Computed values

## orthorhombic ThPaB₄C₂ (Pmm2, no. 25)
PBEsol results
volume: 11.5 Å³/atom

## monoclinic Na₂SnSe₃ (P2₁/c, no. 14)
r²SCAN+rVV10 results
volume: 27.3 Å³/atom

## tetragonal Mo₂Si₃ (I4/mmm, no. 139)
r²SCAN+rVV10 results
volume: 13.5 Å³/atom

## trigonal Lu₄NH₄ (P3m1, no. 156)
r²SCAN+rVV10 results
volume: 12.9 Å³/atom

## Cs6OS2 (Fm-3m)
r²SCAN+rVV10 results
volume: 35.3 Å³/atom

## orthorhombic SrCd₄Al (Cmmm, no. 65)
PBEsol results
volume: 23.3 Å³/atom

## orthorhombic ZnP₂ (Pna2₁, no. 33)
r2SCAN results
volume: 19.6 Å³/atom
experiment: ZnP2 (P41212): volume 19.99 Å³/atom (diffraction)

## hexagonal NaLiO (P6₃/mmc, no. 194)
r2SCAN results
volume: 10.3 Å³/atom